GGA-PBEsol run on ilmenite-type LiNbO3 (R-3), +1.2% biaxial strain in the (0001) plane finished: volume = 11.3 Å³/atom; vs measured: unstrained LiNbO3 (R-3): volume 11.26 Å³/atom (diffraction)
PBE+D3 run on MgGeN₂ (R3m, no. 160) finished: volume = 12.1 Å³/atom
PBE+D3(BJ) run on MoWS₂Te₂ (Pm, no. 6), [010] axis strained uniaxially by +0.8% finished: volume = 21.4 Å³/atom
PBE+D3(BJ) run on NbWMo2S8 (Cm), at 6 GPa finished: volume = 16.2 Å³/atom
MACE-MPA-0 (machine-learned potential) run on GaNiPtCu (F4̄3m, no. 216) finished: volume = 13.2 Å³/atom
r2SCAN meta-GGA run on PbAu₂Ca₂ (P4/mbm, no. 127), [110] axis strained uniaxially by -1% finished: volume = 25.0 Å³/atom; vs measured: unstrained PbAu2Ca2 (P4/mbm): volume 24.72 Å³/atom (293 K, diffraction)
r2SCAN meta-GGA run on Ni2Si (Fm-3m) finished: volume = 12.2 Å³/atom; vs measured: Ni2Si (P63/mmc): volume 10.22 Å³/atom (diffraction)
PET-OMAD-S (machine-learned potential) run on AlIn₄PAs₄ (Cm, no. 8), -1% (010) biaxial strain finished: volume = 26.1 Å³/atom